{"formula": "B2 TiFe", "xc": "rev-vdW-DF2", "K_0 [GPa]": 203}
{"formula": "cubic rubidium calcium fluoride", "xc": "AM05", "K_0 [GPa]": 48, "lab value": "bulk modulus = 50 GPa (295 K, high-pressure neutron powder diffraction)"}
{"formula": "Mg2Pb", "sg": "Fm-3m", "xc": "SCAN", "K_0 [GPa]": 42, "lab value": "bulk modulus = 38.6 GPa"}
{"formula": "AlB2-type ScB2", "sg": "P6/mmm", "xc": "revTPSS", "K_0 [GPa]": 199, "lab value": "bulk modulus = 196 GPa (powder, high-pressure X-ray diffraction)"}